DFT results

crystal, space group, method, result, measured
rhombohedral MgZnBe4N4, No. 166, DFT (PBE), net spin moment 0.00 Bohr magnetons per atom, -
tetragonal LiTl2, No. 139, r2SCAN meta-GGA, heat of formation -0.14 eV/atom, -
orthorhombic La4ScMg3, No. 65, DFT (PBE), net spin moment 0.00 Bohr magnetons per atom, -
MgHfO3, R32, PBE0, calculated VBM–CBM gap 7.15 eV, -
rhombohedral Cs2Au3O2Cl, No. 166, DFT (PBE), mean atomic volume 32.7 Å3/atom, -
cubic V6OsSi, No. 200, r2SCAN meta-GGA, heat of formation -0.43 eV/atom, -
rhombohedral NaCrF6, No. 148, "r2SCAN+U fit to orders, Monte Carlo", T_C (energy-mapping method) 3 K, -
Ni2InSe3, R-3m, DFT (PBE), mean atomic volume 21.3 Å3/atom, -
tetragonal NaNH2, No. 82, r2SCAN meta-GGA, modulus of rigidity (G) 6.7 GPa; E 17 GPa, -
GdCuSn, P63mc, r2SCAN meta-GGA, net spin moment 0.00 Bohr magnetons per atom, -
orthorhombic KBOS, No. 46, r2SCAN+rVV10, modulus of rigidity (G) 11 GPa; E 28 GPa, -
orthorhombic Co3NiB4, No. 25, r2SCAN meta-GGA, mean atomic volume 7.7 Å3/atom, -
cotunnite-type CaCl2, -, HSE06 hybrid DFT, calculated VBM–CBM gap 6.56 eV, "CaCl2 (Pnnm): band gap 10.5 eV (single crystal, XPS and quantum yield)"
triclinic Fe7O9F3, No. 1, r2SCAN+U, magnetic energy difference ΔE = E_other − E_FM (lowest-energy other order) -241 meV per magnetic atom, -
orthorhombic GdMg2Pd, No. 63, DFT (PBE), bulk modulus K 57 GPa, -
monoclinic Fe2V4O13, No. 10, r2SCAN+U, mass density 2.37 g/cm3, Fe2V4O13 (phase not stated): density 3.12 g/cm³ (crystalline phase)
Mn2MoN4, Fd-3m, r2SCAN meta-GGA, net spin moment 1.11 Bohr magnetons per atom, -
tetragonal RbInSe2, No. 140, DFT (PBE), net spin moment 0.00 Bohr magnetons per atom, -
cubic LiCaP7, No. 198, r2SCAN meta-GGA, r2SCAN high-frequency relative permittivity 5.15, -
hexagonal RbNaCrO4, No. 173, r2SCAN+rVV10, modulus of rigidity (G) 10 GPa; E 28 GPa, -
orthorhombic TeO3, No. 63, r2SCAN+rVV10, net spin moment 0.00 Bohr magnetons per atom, -
tetragonal Li2WO4, No. 122, DFT (PBE), mean atomic volume 13.1 Å3/atom, Li2WO4 (C2/c): volume 10.36 Å³/atom (diffraction)
tetragonal SrCo2H6, No. 123, r2SCAN meta-GGA, net spin moment 0.22 Bohr magnetons per atom, -
LaAu2GeSi, I4mm, r2SCAN meta-GGA, heat of formation -0.68 eV/atom, -